Calculated properties

trigonal BaMg2P2 (No. 164), +2.25% biaxial strain parallel to (0001) by DFT-PBEsol -> volume 25.3 Å³ per atom
trigonal Al3As5Ga3Sb (No. 156), +2% biaxial strain parallel to (0001) by DFT-PBEsol -> strain along the (0001) plane normal -0.976 %
trigonal AsHfI (No. 156), +2% biaxial strain parallel to (0001) by DFT (LDA) -> calculated direct gap Eg,dir 1.660 eV
orthorhombic AuO6ScSn2 (No. 25) by DFT-PBEsol -> longest Au–neighbour distance in the first coordination sphere 2.080 Å
NiAs-type BiNi, -2% uniaxial deformation along [0001] by r2SCAN+SOC -> electronic DOS in a window of about ±0.2 eV centered on the Fermi energy 0.664 states/eV per atom, average electron speed at the Fermi level 5.404 10⁵ m/s, strain energy 2.108 meV per atom, uniaxial normal stress (compression negative) -1.822 GPa
Ge5Si3 (P3m1), +3.6% uniaxial strain along [1-100], other dimensions held by GFN1-xTB (tight binding) (remark: without LO-TO splitting) -> top zone-centre optical mode 396 cm^-1
MoS4W, two-dimensional crystal, -1.5% in-plane biaxial strain by GFN1-xTB (tight binding) -> calculated Eg 1.98 eV
BiBr5ISb, two-dimensional crystal, +1.5% in-plane biaxial strain by DFT (LDA) -> strain energy 1.373 meV per atom, mean in-plane stress (σxx + σyy)/2 (negative in compression) 0.248 N/m
trigonal HgNSbSi (No. 156) by DFT-PBE -> wavenumber of the lowest-lying optical phonon at the Brillouin zone centre (negative if imaginary) 37.45 cm^-1
MgHg2BeO4 (Pmmm), at 3 GPa by DFT-PBE -> volume 12.0 Å³ per atom
hexagonal InS (No. 194), relaxed from the NiAs structure type by DFT-PBE (remark: doubtful: it includes the strain energy of another functional's geometry) -> ΔEf -0.36 eV per atom [experimental value: InS (Pnnm): formation enthalpy -32 kcal/mol (298 K)]
orthorhombic Hf2SSe (No. 44) by LDA (VWN) -> electronic DOS in a window of about ±0.2 eV centered on the Fermi energy 0.079 states/eV per atom
orthorhombic AlAs3Ga2 (No. 44) by DFT-PBEsol -> wavenumber of the lowest-lying optical phonon at the Brillouin zone centre (negative if imaginary) 74.24 cm^-1
monoclinic S2Se2SnZr (No. 6) by PBE+D3(BJ) -> d_min(Se–first shell) 2.665 Å, longest Se–neighbour distance in the first coordination sphere 2.781 Å
ZnGeN2 (P-6m2) by SCAN -> calculated Eg 0.00 eV [experimental value: ZnGeN2 (Pna21): band gap 3.4 eV (direct)]
rhombohedral C3Hf4N (No. 166), -1.2% biaxial strain parallel to (11-20) by PET-OMat-S (machine-learned potential) -> volume 12.1 Å³ per atom
monoclinic Ag4CO6Si (No. 5) by DFT-PBE -> density 4.835 g cm⁻³, nearest-neighbor distance averaged over all atoms 1.687 Å, a 6.901 Å, b-axis length 10.12 Å, unit-cell parameter c 6.456 Å, β (conventional cell) 120.2 degrees
tetragonal AgCo2Ni (No. 99) by EAM (force field) -> volume 12.8 Å³ per atom
rhombohedral GaLaO3 (R-3c), -1.2% biaxial strain in the (0001) plane by PET-MAD-S 1.6+D3(BJ) (machine-learned potential) -> wavenumber of the lowest-lying optical phonon at the Brillouin zone centre (negative if imaginary) -57.19 cm^-1
hexagonal AlBN2 (No. 187) by PBE+D3(BJ) -> calculated Eg 2.30 eV
monoclinic HfSSe (No. 10) by PBE+D3(BJ) -> a 5.956 Å, b-axis length 3.657 Å, unit-cell parameter c 6.320 Å, density 6.985 g cm⁻³, nearest-neighbor distance averaged over all atoms 2.580 Å, β (conventional cell) 91.20 degrees
hexagonal Ti (No. 191) by DFT-PBE -> compression modulus 118 GPa [experimental value: bulk modulus 107 GPa (equation of state from high pressure-temperature diffraction)]
Cr3Sn2O9 (Cc) by PBE+U -> net magnetic moment μ 0.29 μB/atom
LuAgV4O12 (P-1), +1% biaxial strain in the (001) plane, other dimensions held by DFT-PBEsol (remark: doubtful) -> mh* (harmonic average over directions) 9.233 m0